DFT results

compound; space group; observed; method; result
WSi2C3; P3m1, trigonal; -; EV93; ρλ product along [001] 51.56 10⁻¹⁶ Ω m²
brownmillerite Sr2In2O5; Ima2; a = 15.84, b = 6.049, c = 5.81 Å (diffraction, on the paper's own axes); r²SCAN; "a-axis length 15.86 angstrom; b-axis lattice constant 6.067 angstrom; lattice parameter c 5.837 angstrom; calculated density 5.735 g/cm3; avg. NN distance r_NN 2.164 angstrom; minimum first-shell distance around O 2.026 angstrom"